L10 CoPt (space group P4/mmm)
functional: r²SCAN
volume per atom: 13.3 Å³ per atom
experiment: volume 13.34 Å³/atom (diffraction)

B<sub>2</sub>Cr<sub>3</sub>O<sub>8</sub> (space group P-1)
functional: PBE
E<sub>form</sub>: -2.07 eV/atom

Na2UF6 (space group Immm)
functional: r2SCAN+U
theoretical density: 5.30 g/cm³
energy above the lowest-energy combination of other phases: 12 meV per atom
experiment: density 5.06 g/cm³ (γ, orthorhombic, X-ray diffraction)

LaNi<sub>2</sub>Sn<sub>2</sub> (space group P2<sub>1</sub>/m), no spin
functional: r²SCAN
modulus of rigidity: 29 GPa
E-modulus: 81 GPa

Fe7Co4Si5 (space group Amm2)
functional: PBE
E<sub>form</sub>: -0.39 eV/atom

KS<sub>3</sub>Ta (space group P6<sub>3</sub>mc)
functional: r²SCAN
E<sub>form</sub>: -1.28 eV/atom

Co<sub>3</sub>NiO<sub>8</sub>Zn (space group R3m)
functional: r2SCAN+U
E<sub>form</sub>: -1.11 eV/atom

C15 Co<sub>2</sub>Zr (space group Fd-3m), double counting: fixed, kelvin: 600
functional: PBEsol+DMFT at 600 K with a fixed double counting
DMFT magnetic-ion character of the band-edge states (lesser of the two edge values, 0 if there is no gap or a broad band defines it): 0.0 %